| Crystal | Symmetry | Case | experiment | Functional | Remark | Result |
|---|---|---|---|---|---|---|
| InGa4AlSb6 | Pm | neutral Al-on-Sb antisite (site 5 of 6), 24-atom cell, from the pure elements | - | HSE06 | doubtful: it includes the strain energy of another functional's geometry | defect formation energy 2.00 eV |
| AlGaAg2Se4 | I-4 | Ag_{Al}^× defect, vs. pure elements, 32 atoms/cell | - | AM05 | doubtful: it includes the strain energy of another functional's geometry | defect formation energy 2.87 eV |
| InCuAu | I4mm | Sn_{In} defect, doped with 20% tin | - | r²SCAN | - | lattice constant a 3.537 Å; lattice constant c 8.325 Å; mean distance from the doped site to its 10 nearest neighbours 2.862 Å; change in volume per atom 1.664 % |
| Al3PtFe2 | P4/mmm | - | - | PBEsol | - | lattice constant a 2.909 Å; lattice constant c 8.714 Å; density 8.732 g/cm³; mean distance to the nearest neighbour 2.476 Å; mean distance from Fe to its 14 nearest neighbours 2.648 Å |
| (0001) Rh3Cr surface | P63/mmc | 4.2 Å thick layer | - | PBEsol | - | surface energy 2.52 J/m2 |
| TiMoS2Se2 | Pm | neutral S vacancy (site 2 of 4), 24-atom cell | - | r²SCAN | - | density of states within about 0.4 eV of the Fermi level 0.341 states/eV per atom |
| P8Se11S | P1 | - | - | HSE06+D3 | - | energy of mixing from P2S3 and P2Se3 in the P21/c structure -0.670 meV/atom |
| Ag4Sr3BaAs2Sb2 | Cm | - | - | r²SCAN | - | density 6.140 g/cm³; mean distance to the nearest neighbour 2.932 Å; lattice constant a 19.20 Å; lattice constant b 4.689 Å; lattice constant c 8.122 Å; β of the conventional cell 115.0 ° |
| In2Si2Te5S | - | sheet | - | HSE06 | doubtful | electron affinity 4.33 eV |
| AgAsS | Pnma | Va_{S}^× defect, cell size N_atoms = 48 | - | r²SCAN | - | mean outward shift of the defect site's first shell of neighbours -0.670 Å; largest shift of a host atom 1.092 Å |
| InIr4Y5 | P4/mmm | - | - | PBEsol | - | density of states within about 0.4 eV of the Fermi level 0.499 states/eV per atom |
| (010) Bi4S5Se surface | C2/m | 8.1 Å thick layer | - | MS1 | doubtful: it includes the strain energy of another functional's geometry | surface energy 0.22 J/m2 |
| Sr4Mg3 | Cmmm | In substituting for Mg, 1 in 12 | - | r²SCAN | doubtful | substitution energy -0.85 eV |
| (11-20) MoWTi2C4 surface | R3m | 7.6 Å thick layer | - | PBEsol | doubtful: the cell isn't fully relaxed | work function 4.20 eV |
| (11-20) CuNaBrI surface | P3m1 | 8.7 Å thick layer | - | HISS | - | electron affinity 2.24 eV |
| RhPoAt | C2/m | ultrathin sheet, N = 2 layers | - | rev-vdW-DF2 | - | electron affinity 4.05 eV |
| Ga3NiCa3 | P-1 | Fe_{Ni} defect, 1/4 substitution | - | PBEsol | - | substitution energy 1.08 eV |
| SiGe7N16 | R-3 | - | - | PET-OMat-S (machine-learned potential) | - | volume 8.7 Å³/atom |
| (11-20) PtCo2Ir surface | R-3m | 6.6 Å thick layer | - | SOGGA | - | density of states within about 0.2 eV of the Fermi level 1.427 states/eV per atom; spin polarisation near the Fermi level -32.92 %; largest spin moment on one atom 1.949 μB |
| ZrTeS4 | P2/m | sheet, 3 layers | - | EV93 | - | electron affinity 4.33 eV |
| Ag4PdSr | F-43m | Y_{Sr} defect, 1/4 substitution | - | PBEsol | doubtful: the average over energy may be far from the value at the Fermi level itself, and can even change the other way | density of states within about 0.4 eV of the Fermi level 0.337 states/eV per atom |
| GaIn3As4 | Pm | As_{i}^× defect, cell size N_atoms = 32 | undoped In0.75Ga0.25As (alloy, F-43m): band gap 0.57 eV (12 K, band-to-band photoluminescence peak) | r2SCAN+D3(BJ)-ATM | - | calculated widest gap near the Fermi level 0.215 eV; calculated gap between filled and empty levels 0.215 eV |
| HgNaSe | C2/m | - | - | PET-OMat-S (machine-learned potential) | - | volume 31.3 Å³/atom |
| Hf4S7Se | Cm | ultrathin sheet, 1 monolayer | - | rVV10 | - | hole mass (harmonic mean over directions) 0.247 m_e |